Q: What does DFT (LDA) give for wurtzite CdSe in P63mc (at 2 GPa)?
A: The atomic volume is 26.9 Å^3/atom.
Measurements on CdSe (P63mc) at ambient pressure find a volume of 28.05 Å³/atom (diffraction).

Q: What does PBE0@PBE give for orthorhombic silicon dioxide in Ima2 (+1% biaxial strain in the (001) plane)?
A: The computed direct gap Eg,dir is 8.414 eV.
As measured, unstrained SiO2 (P42/mnm) has an optical gap of 8.75 eV (single crystal, 290 K, optical absorption threshold).

Q: What does PET-OMAD-S (machine-learned potential) give for trigonal Al3CuPt in P3m1 (+1% biaxial strain in the (0001) plane)?
A: The strain energy is 2.324 meV per atom and the mean in-plane stress σ∥ (positive = tensile) is 2.382 GPa.

Q: What does PET-OMAD-S+D3(BJ) (machine-learned potential) give for Ga6P4SbAs in Cm?
A: The formation enthalpy is -0.29 eV atom⁻¹.

Task: estimate the DFT-PBE result for orthorhombic AlAs3GaIn in Imm2 (remark: doubtful: the gap is so narrow that the bands may be inverted).
Answer: average electron effective mass 0.02 m_e

Task: estimate the MACE-MPA-0 (machine-learned potential) result for cubic CuLa2S6Ti in Fm-3m.
Answer: formation enthalpy -1.26 eV atom⁻¹

Task: estimate the rev-vdW-DF2 result for trigonal Ge2SbScTe5 in P3m1 (-2% biaxial strain in the (0001) plane).
Answer: lattice parameter a 4.130 angstrom, length of lattice vector c 17.31 angstrom, density 6.167 g/cm^3, average nearest-neighbour interatomic distance 2.908 angstrom, shortest Sc nearest-neighbour distance 2.871 angstrom and longest Sc–neighbour distance in the first coordination sphere 2.991 angstrom

Q: What does DFT-PBE give for orthorhombic C5NbSi2Ta2 in Imm2?
A: The formation enthalpy is -0.05 eV atom⁻¹.

Task: estimate the DFT-PBEsol result for rhombohedral ordered HgSe0.5Te0.5 in R-3m.
Answer: density of electronic states g(E) within roughly 0.2 eV on either side of the Fermi level 0.570 states/eV per atom and average band velocity magnitude at EF 6.611 10⁵ m/s

Q: What does PET-OMat-S (machine-learned potential) give for Ti2ZrMoSi4 in Pmm2?
A: The formation enthalpy is -0.42 eV atom⁻¹.

Task: estimate the DFT-PBEsol result for hexagonal molybdenum monocarbide in P63/mmc.
Answer: density of electronic states g(E) within roughly 0.2 eV on either side of the Fermi level 0.374 states/eV per atom and average band velocity magnitude at EF 3.834 10⁵ m/s

Q: What does rev-vdW-DF2 give for trigonal GeSb3ScTe7 in P3m1?
A: The mh* (harmonic average over directions) is 0.126 m_e.

Task: estimate the LDA+U result for a two-dimensional (2D) nanosheet of CrMoO6 (-1% biaxial strain in its plane) (remark: doubtful).
Answer: E_vac − E_CBM 7.63 eV

Task: estimate the PBE0@PBE result for tetragonal MgO2Sn in P4mm (at 6 GPa).
Answer: computed band gap Eg 1.94 eV

Task: estimate the SCAN result for L12 GeNi3 in Pm-3m (at 4 GPa).
Answer: atomic volume 10.7 Å^3/atom

Q: What does PBE0@PBE give for wurtzite gallium(III) nitride in P63mc?
A: The computed band gap Eg is 3.57 eV.
In the lab, it shows a band gap of 3.4 eV (hexagonal).

Q: What does DFT-PBEsol give for rhombohedral AgCrSeTe in R3m (-3% biaxial strain in the (0001) plane)?
A: The lattice strain perpendicular to the (0001) planes is 5.074 %.

Q: What does DFT-PBE give for L12 Ni3Fe in Pm-3m (-1.2% biaxial strain in the (001) plane)?
A: The density of electronic states g(E) within roughly 0.2 eV on either side of the Fermi level is 0.729 states/eV per atom, the average band velocity magnitude at EF is 3.295 10⁵ m/s, the DOS spin polarization near EF is -59.27 % and the largest on-site spin moment is 2.849 μB.
When unstrained Ni3Fe (Cu3Au type (L1_2), Pm-3m) is measured, the ordered moment is 2.97 μB (for Fe, 298 K, neutron diffraction and magnetization).

Q: What does HSE06@PBE give for SiGeO4 in P1 (P1 order with 50% unlike pairs)?
A: The computed band gap Eg is 6.08 eV.

Q: What does DFT (r2SCAN) give for 10H-carborundum in P3m1 (+2.4% uniaxial strain along [1-100])?
A: The mean strain normal to the load axis is -0.301 %.

Task: estimate the DFT (LDA) result for orthorhombic CrFeNi4Pt2 in Pmmm.
Answer: formation enthalpy -0.10 eV atom⁻¹

Q: What does DFT-PBE give for tetragonal AgCl2Li in P4/mmm?
A: The softest optical mode frequency at q = 0 (negative if unstable) is -50.82 1/cm.

Q: What does PBE+D4 give for rhombohedral ordered In0.5Ga0.5N in R-3m?
A: The atomic volume is 11.0 Å^3/atom.

Q: What does PBEsol+D3 give for η-AuSn4 in Ccce?
A: The density of electronic states g(E) within roughly 0.2 eV on either side of the Fermi level is 0.441 states/eV per atom.

Q: What does WC give for rocksalt titanium mononitride (-2.4% uniaxial strain along [111])?
A: The density of electronic states g(E) within roughly 0.2 eV on either side of the Fermi level is 0.415 states/eV per atom and the average band velocity magnitude at EF is 7.084 10⁵ m/s.

Q: What does revPBE give for delafossite AlAuO2 in R-3m?
A: The average electron effective mass is 0.52 m_e.

Task: estimate the MACE-MPA-0 (machine-learned potential) result for MnCoSb4 in P2/m (+2% uniaxial strain along [100]).
Answer: atomic volume 21.3 Å^3/atom

Q: What does GFN1-xTB (tight binding) give for orthorhombic Ga6NP5 in C222?
A: The Debye characteristic temperature from elastic data is 381.6 K.

Q: What does DFT (r2SCAN) give for tetragonal AsPTe2Th2 in P-4m2?
A: The formation enthalpy is -1.35 eV atom⁻¹.

Task: estimate the DFT-PBEsol result for monoclinic silver niobium oxide in C2/m (remark: without LO-TO splitting).
Answer: highest phonon wavenumber at q = 0 (without LO–TO splitting) 732 1/cm

Q: What does AM05 give for BiAsO4 in I41/a (-2% biaxial strain in the (001) plane)?
A: The mh* (harmonic average over directions) is 0.930 m_e.

Q: What does LAK give for modified-fluorite ruthenium oxide (at 3 GPa)?
A: The density of electronic states g(E) within roughly 0.4 eV on either side of the Fermi level is 0.492 states/eV per atom.